Simulation summary

We ran GGA-PBE on CsRh2As2 (0 0 1) (space group #139) (another cut) and found that its surface energy per unit area is 0.43 J m-2.

When NiAs-type CuSn is calculated with r²SCAN, the net magnetization is 0.00 μB/atom.

We ran r2SCAN+rVV10 on the (100) surface of β-Ga2O3 (space group C2/m) and found that its VBM depth below vacuum (semi-local functional) is 7.31 eV and its EA (semi-local DFT) is 4.27 eV. In experiments on the (100) surface of Ga2O3 (C2/m), the electron affinity is 4 eV (single crystal, (100) face, photoemission spectroscopy).

When UMoO6 (1 0 0) (space group #2) is calculated with r2SCAN+rVV10, the VBM depth below vacuum (semi-local functional) is 8.88 eV and the EA (semi-local DFT) is 7.31 eV.

We ran r²SCAN on LiAlSi2N4 (space group #82) and found that its net magnetization is 0.00 μB/atom.

We ran a calculation of Eu²⁺'s light (r2SCAN+U ΔSCF and a learned potential's force constants) on Rb6Ba3P4S16 (space group #111) (site: Ba1) and found that its emission linewidth of Eu²⁺ at T = 300 K is 324 meV.

We ran r2SCAN, against HSE06's band edges on a H interstitial in MgGa2S4 (space group #82) and found that its donor level of interstitial hydrogen below the conduction-band minimum is 1.28 eV, its acceptor level position above Ev is 2.63 eV and its ionisation energy of the defect's deepest level with respect to the closer band edge is 1.28 eV.

When MgHgO2 (space group #166) is calculated with r²SCAN, the calculated density is 8.00 g/cm3, the decomposition energy (negative if stable) is -2 meV/atom and the cohesion energy is 3.65 eV per atom.